formula, symmetry, case, theory, remark, calculated band gap [eV], expt.
cubic tricesium hexafluoroaluminate, -, -, PBE0@PBE, -, 9.5, -
TiPt3, -, "(111) film, about 9 Å thick", DFT-PBE, -, 0.0, -
CdP2, Pna21, "(010) surface, 11.0 Å film", HSE06@PBE, -, 1.5, bulk CdP2 (phase not stated): band gap = 2.02 eV
TiVO4, Cmmm, "(100) surface, 9.8 Å film", AM05, -, 0.0, -
hexagonal In1 N1 Ti1 Zr1(11-20) slab, #187, 4.8-Å-thick slab, DFT-r2SCAN, -, 0.0, -
hexagonal Br2 I1 Tl3(11-20) slab, #187, 9.1-Å-thick slab, HSE03, -, 2.9, -
metallic rhodium, -, "slab model of the (111) surface, roughly 11 Å in thickness, outermost Rh sites occupied by Au", RPBE, -, 0.0, -
Ru2GeSi, P21, -, HSEsol, "doubtful: the step to a band edge, which was taken from another method's bands, may not hold here", 0.6, "RuSi0.5Ge0.5 (alloy, P213): band gap = 0.2 eV (electrical transport)"
baddeleyite (zirconium oxide), -, -, DFT-PBEsol, -, 3.6, "band gap = 5.83 eV (monoclinic, direct)"
monoclinic ordered Ge0.5Si0.5O2(010) slab, #14, 6.5-Å-thick slab, DFT-PBE, -, 3.0, -
monoclinic In6 S3 Se2 Te1, #8, "free-standing 2D crystal, 2-layer slab", DFT-HSE06, -, 1.8, -
zinc-blende cadmium(II) selenide, -, -, HSE06@PBE, -, 1.4, "band gap = 1.7 eV (sphalerite, 300 K, direct)"